| crystal | space group | system | theory | remark | result | measured |
|---|---|---|---|---|---|---|
| RuNi | Pm-3m | - | PBE | - | formation energy from the elements 0.27 eV atom⁻¹ | - |
| In6AsSb5 | Cm | - | rSCAN | doubtful: it includes the strain energy of another functional's geometry | formation energy from the elements -0.25 eV atom⁻¹ | - |
| rhombohedral MnSnO3 | R3c | ε_biax = -4.5% in the (0001) plane | PBEsol | - | cell volume per atom 11.3 Å³/atom | unstrained MnSnO3 (R-3): volume = 12.02 Å³/atom (diffraction) |
| rhombohedral CoCu | R-3m | - | PBEsol | - | formation energy from the elements 0.14 eV atom⁻¹ | - |
| cubic LiPtIn2 | Fm-3m | - | PET-OMAD-S (machine-learned potential) | - | lowest q = 0 optical phonon frequency ν_opt (minus sign if imaginary) 113.8 cm⁻¹ | - |
| cubic BaMgHfTiO6 | F-43m | - | r2SCAN | - | theoretical smallest valence-to-conduction band gap at the same k-point 2.223 eV | - |
| monoclinic Mg3CdNi2Te6 | Pm | - | SevenNet-l3i5 (machine-learned potential) | - | bulk modulus B_0 37 GPa | - |
| SnZn3Hf4O12 | Im-3 | +2.4% uniaxial strain along [110] | PBEsol | - | cell volume per atom 11.9 Å³/atom | - |
| hexagonal RbPb2PBr2 | P-6m2 | - | GW (G0W0 from PBE) | - | theoretical bandgap energy 0.65 eV | - |
| tetragonal ThCu2Si2 | I4/mmm | - | PBEsol | - | mean density of states in a window of roughly ±0.2 eV centred on E_F 0.286 states/eV per atom | - |
| rhombohedral CaLa2FeO6 | R-3 | +1% strain along the [0001] axis, no transverse cell relaxation | PBEsol | - | highest spin magnetic moment among all atomic sites 1.734 μB; energy relative to the unstrained structure 0.737 meV atom⁻¹; uniaxial normal stress (compression negative) 2.191 GPa | - |
| orthorhombic DyFe2SiC | Cmcm | - | PBE | - | cell volume per atom 13.2 Å³/atom | - |
| tetragonal W6RhPt | P4/mmm | ε_biax = +1% in the (001) plane | r2SCAN | - | strain component in the direction normal to (001) -1.444 % | - |
| rhombohedral PbCd2V2O8 | R-3m | - | PBE+U | - | unit-cell parameter a 5.804 Å; lattice parameter c 18.46 Å | - |
| Bi3InSe3Te3 | - | sheet | LDA | - | electron affinity χ 5.19 eV | - |
| tetragonal La2GaAlO6 | P4/mmm | 2.5 GPa | PBEsol | - | unit-cell parameter a 3.806 Å; lattice parameter c 7.613 Å; density 7.084 g/cm^3; average nearest-neighbor distance 2.042 Å; min. La–1NN distance 2.678 Å; maximum first-shell La–neighbour separation r_max 2.706 Å | - |
| GeF2 | Pnma | - | PBE | - | cell volume per atom 16.9 Å³/atom | GeF2 (P212121): volume = 16.73 Å³/atom (diffraction) |
| B5P2As2Sb | Imm2 | - | HSE06 | - | theoretical smallest valence-to-conduction band gap at the same k-point 1.134 eV | - |
| cubic KLiWCl6 | F-43m | - | SevenNet-0 (machine-learned potential) | - | formation energy from the elements -1.31 eV atom⁻¹ | - |
| MoS2 | - | 2D slab, uniaxially strained by +2% along a shortest lattice vector, transverse dimensions unchanged | PBE | - | electron affinity χ 4.44 eV | - |
| WC-type ZrS | P-6m2 | - | LDA | without LO-TO splitting | highest-frequency Γ mode without LO–TO splitting 337 cm⁻¹ | - |
| orthorhombic ordered Sn0.25Si0.75O2 | Pmm2 | - | PET-MAD-S 1.6 (machine-learned potential) | - | cell volume per atom 8.9 Å³/atom | - |
| tetragonal ordered Cd0.5Hg0.5S | P-4m2 | ε_biax = -0.75% in the (001) plane | Stillinger-Weber (force field) | - | lowest q = 0 optical phonon frequency ν_opt (minus sign if imaginary) 102.8 cm⁻¹ | - |
| trigonal KRbAl2Ge2O8 | P3 | ε_biax = +1% in the (0001) plane | SevenNet-0 (machine-learned potential) | - | energy relative to the unstrained structure 1.071 meV atom⁻¹; average in-plane normal stress (+ tensile, − compressive) 1.039 GPa | - |
| ZnGeN2 | R3m | - | PBEsol | - | lowest q = 0 optical phonon frequency ν_opt (minus sign if imaginary) 119.4 cm⁻¹ | - |
| Al2AsPO8 | P222 | -2.4% biaxial strain in the (100) plane | SevenNet-0+D3(BJ) (machine-learned potential) | - | energy relative to the unstrained structure 5.685 meV atom⁻¹; average in-plane normal stress (+ tensile, − compressive) -2.764 GPa | - |
| triclinic Mg4Sn2SiGeN8 | P1 | - | GLLB-SC | doubtful | direction-averaged hole mass m_h (harmonic mean) 0.812 mₑ | - |
| orthorhombic Ti2TaVSi4 | Pmmm | +0.75% uniaxial strain parallel to [010] | r2SCAN | - | maximum first-shell Ta–neighbour separation r_max 2.920 Å; mean lateral strain ε_lat -0.157 % | - |
| hexagonal MoP | P-6m2 | -2.25% equibiaxial strain in (0001), other strain components zero | LDA | - | lowest q = 0 optical phonon frequency ν_opt (minus sign if imaginary) 443.8 cm⁻¹ | - |
| rhombohedral AlMo3 | R-3m | - | BLYP | - | mean density of states in a window of roughly ±0.2 eV centred on E_F 0.838 states/eV per atom; ⟨v_F⟩ 4.340 10⁵ m/s | - |
| rock-salt YSb | - | - | LDA | - | mean density of states in a window of roughly ±0.2 eV centred on E_F 0.146 states/eV per atom; orientationally averaged unscreened plasma frequency 2.821 eV; direction-averaged resistivity scaling figure of merit (ρ_0λ) 47.79 10⁻¹⁶ Ω m² | - |
| rock-salt LiCl | Fm-3m | - | BLYP | without LO-TO splitting | highest-frequency Γ mode without LO–TO splitting 118 cm⁻¹ | LiCl (Fm-3m): highest zone-centre phonon = 201 cm⁻¹ (film, far-infrared transmission) |